Computed values

According to r²SCAN, B1 LiCl has an incompressibility of 35 GPa. Experimentally, it has a bulk modulus of 31.68 GPa (rock salt, 295 K, adiabatic, ultrasonic pulse).
According to optB86b-vdW, trigonal TiAg2 (P-3m1, #164) has an enthalpy of formation of 0.07 eV per atom.
At the r²SCAN level, an orthorhombic LaGaO(010) slab (Cmcm, #63) shows an E_surf of 0.97 J/m2.
According to HSEsol, Mg2TaN3 (Cmc21) has a magnetic moment of 0.00 Bohr magnetons per atom.
According to r2SCAN+rVV10, trigonal W4Mo3Te6S8 (P-3, #147) has a mean atomic volume of 22.0 Å^3/atom.
At the r2SCAN+U level, rhombohedral CdMnO2 (R-3m, #166) shows an incompressibility of 155 GPa.
At the r²SCAN level, La4TiNb4O15 (R-3c) shows an enthalpy of formation of -3.21 eV per atom.
At the r²SCAN level, monoclinic ordered CoFe2Te0.5Se2.5 (Pm, #6) (element: Fe) shows a span of ⁵⁷Fe chemical isomer shifts among the iron sites of 0.02 mm/s and a QS of ⁵⁷Fe of 0.74 mm/s.
According to r²SCAN, the (11-23) surface of LiVO3 (R3c) has an E_surf of 0.72 J/m2.
At the r²SCAN level, an orthorhombic Ti2Sn3O10(100) slab (Pca2_1, #29) shows an E_surf of 1.38 J/m2.
According to r²SCAN, monoclinic Cu2ZnGeTeS3 (Cm, #8) has a G-modulus of 33 GPa and an E of 86 GPa.
According to r²SCAN, orthorhombic BiCuVO5 (P2_12_12_1, #19) has a mean atomic volume of 13.5 Å^3/atom.
According to r2SCAN+rVV10, orthorhombic LiAlO2 (Pnma, #62) has a mean atomic volume of 7.7 Å^3/atom. Measurements on LiAlO2 (P41212) find a volume of 10.43 Å³/atom (345 K, diffraction).
According to r²SCAN, Ba2La2Nd2Mg3HfTa2O18 (P21/c) (remark: 4f moments left out) has a magnetic moment of 0.00 Bohr magnetons per atom.
At the HSE06, on the structure from r2SCAN+U, of the electrons alone, at long wavelengths level, CoSnTa2O8 (C2/c) shows a birefringence δ of 0.081 and a n of 2.099.
At the r2SCAN+U level, orthorhombic HoCuO3 (Pnma, #62) (remark: 4f levels left out) shows a calculated energy gap of 0.56 eV.